How well do first-principles methods describe Li8CeO6 (R-3)?

Lattice constant c
- calculated, PBEsol: 16.02 Å
- experiment: 16.027 Å (X-ray diffraction)

Lattice constant a
- calculated, PBEsol: 5.58 Å
- experiment: 5.643 Å (X-ray diffraction)